Simulation summary

MgGeO3 (P21/m), P = 2 GPa
functional: DD-RSH-CAM
calculated band gap Eg: 7.40 eV
measured: MgGeO3 (Pbca) at ambient pressure: optical gap = 5.68 eV (polycrystal, 295 K, diffuse reflectance)

BeCdHgTe3 (P3m1)
functional: PBEsol
C13: 31.38 GPa
C33: 88.40 GPa
C44: 15.98 GPa
Poisson's ratio (Voigt–Reuss–Hill average): 0.331
longitudinal sound velocity vl (polycrystalline): 3.252 km/s
polycrystalline shear wave velocity: 1.633 km/s

SiGa (I-4m2)
functional: PET-OMat-S (machine-learned potential)
E_f: 0.26 eV atom⁻¹

Hg3Bi2S2Cl8 (C2/m), +1.6% biaxial strain parallel to (100), zero out-of-plane strain
functional: rev-vdW-DF2
electron effective mass m*: 1.41 mₑ